Crystal  Symmetry  Case  Theory  Result  experimental value
Cu$_2$CdSiSe$_2$S$_2$  C2  -  DD-r2SCANH with spin-orbit coupling  DD-r2SCANH minimum direct gap minus fundamental gap 0.00 eV  -
NaCl-type ThN  -  -  r2SCAN  cell volume per atom 17.3 A^3/atom  volume 17.07 Å³/atom (diffraction)
Cu$_2$MgGeTe$_4$  I$\bar{4}$2m  -  r2SCAN+rVV10  net magnetic moment μ 0.00 Bohr magnetons per atom  -
YCu$_2$Ga$_3$  P6/mmm  -  r2SCAN+rVV10  net magnetic moment μ 0.00 Bohr magnetons per atom  -
Sr$_7$MgTa$_{16}$O$_{48}$ (010)  Cm  -  r2SCAN  surface energy σ 1.32 J/m²  -
HoPtGe  Pnma  neutral Ho vacancy defect (VHo), Ho-rich regime  r2SCAN  defect formation enthalpy ΔH$_f$ 4.04 eV  -
Ba7SrNi8F32  P1  -  r2SCAN+U  calculated density 5.09 g cm⁻³; energy relative to competing phases 7 meV/atom  -
YZr3N4  C2/m  -  r2SCAN  shear elastic modulus 158 GPa; Young's modulus E 388 GPa  -
MnIr5  Cmmm  elements: metals  r2SCAN  minimum site-exchange energy of two unlike atoms 0.09 eV  -
ScZr$_6$N$_8$ (100)  Fm$\bar{3}$m  -  r2SCAN  surface energy σ 1.48 J/m²  -
In$_5$As$_3$Se$_3$  Pmm2  -  HSE06  calculated band gap E$_g$ 0.84 eV  -
C40 NbSi$_2$  -  -  LDA  cell volume per atom 14.2 A^3/atom  volume 14.60 Å³/atom (diffraction)